First-principles data

crystal	space group	case	method	result	measured
layered perovskite Sr2VO4	-	biaxial ε∥ = -1.5%, (001) plane	PBEsol+SOC	net magnetic moment μ 0.1 μ_B/atom	-
MoFe2Pt3	P4/mmm	-	PBEsol	a 2.702 Å; lattice parameter c 11.44 Å; density ρ 15.77 g cm⁻³; average nearest-neighbor distance 2.671 Å; smallest first-neighbour distance of iron 2.651 Å; longest Fe bond length in the first coordination shell 2.702 Å	-
BaPbAu2As2	P-3m1	+1.6% biaxial strain in the (11-20) plane	M06-SX	calculated E_gap 0.0 eV	-
CdZr2Mo	P4/mmm	-	PET-MAD-S 1.6 (machine-learned potential)	E_f -0.1 eV atom⁻¹	-
Pb4SnSe3Te2	I4mm	biaxial ε∥ = +1%, (001) plane	HSE06	calculated lowest direct bandgap 0.706 eV; strain energy per atom 2.213 meV/atom; avg. in-plane stress (+ = tension) 1.141 GPa	-
chalcopyrite AgAlS2	-	-	GW (G0W0 from PBEsol)	calculated E_gap 3.0 eV	band gap 3.19 eV (the energy of the direct band-edge exciton, at 300 K, by thermoreflectance spectroscopy, on a single crystal)
Si6C5Sn	P3m1	external pressure of 0.5 GPa	HSE06	electronic DOS in a window of about ±0.4 eV centered on the Fermi energy 0.175 states/eV per atom	-
Cs2PdH6	Fm-3m	cell parameters taken from Rb2PdH6	r2SCAN	K0 26 GPa	-